We ran MACE-MPA-0 (machine-learned potential) on In2GaAlSe6 in P-6m2, No. 187 and found that its average volume per atom is 25 Å3/atom.

We ran GGA-PBEsol on ZrMoSi4 in P2 (-0.8% biaxial strain in the (010) plane) and found that its average volume per atom is 14 Å3/atom.

We ran GGA-PBEsol on rhombohedral Al<sub>4</sub>C<sub>5</sub>W in R-3m, #166 and found that its average volume per atom is 10 Å3/atom.

We ran PBE+U on orthorhombic F<sub>5</sub>KMnPd in Imma, #74 and found that its average volume per atom is 16 Å3/atom.

We ran PET-OMat-S (machine-learned potential) on zinc-blende CSn in F-43m, #216 and found that its average volume per atom is 16 Å3/atom.

When monoclinic HfSi<sub>4</sub>Ti<sub>3</sub> in P2<sub>1</sub>/m, #11 (P21/m site ordering, fraction of unlike pairs = 30%) is calculated with MACE-MPA-0 (machine-learned potential), the average volume per atom is 15 Å3/atom.

When tetragonal Pb<sub>5</sub>STe<sub>4</sub> in I4/mmm, #139 (at 1 GPa) is calculated with PET-OMat-S (machine-learned potential), the average volume per atom is 33 Å3/atom.

When trigonal Mo<sub>3</sub>N<sub>4</sub>Nb in P-3m1, #164 is calculated with GGA-PBE, the average volume per atom is 10 Å3/atom.

When orthorhombic MoS<sub>8</sub>Ta<sub>2</sub>Ti in Pmm2, #25 (biaxial ε<sub>∥</sub> = +1%, (010) plane) is calculated with r2SCAN+D3(BJ), the average volume per atom is 19 Å3/atom.

When monoclinic Al<sub>2</sub>AsP in Cm, #8 is calculated with GFN1-xTB (tight binding), the average volume per atom is 21 Å3/atom.

When tetragonal Al<sub>2</sub>La<sub>3</sub>O<sub>9</sub>Ti in P4/mmm, #123 (uniaxially strained by -1% along [110]) is calculated with PET-OMat-S (machine-learned potential), the average volume per atom is 11 Å3/atom.

We ran EAM (force field) on orthorhombic AuCu<sub>4</sub>Pd<sub>3</sub> in Pmm2, #25 and found that its average volume per atom is 14 Å3/atom.

We ran LDA on Ti2TaNbSe8 in C2/m and found that its average volume per atom is 21 Å3/atom.

We ran LDA on ScIn2AlN4 in P3m1 and found that its average volume per atom is 14 Å3/atom.

We ran PET-OMat-S (machine-learned potential) on tetragonal BaHf<sub>2</sub>O<sub>6</sub>Sr in P4/mmm, #123 (biaxial ε<sub>∥</sub> = -2%, (100) plane) and found that its average volume per atom is 14 Å3/atom.

As measured, LaPb3 (Pm-3m) has a volume of 30.16 Å³/atom (diffraction). When L12 LaPb3 in Pm-3m is calculated with r²SCAN, the average volume per atom is 30 Å3/atom.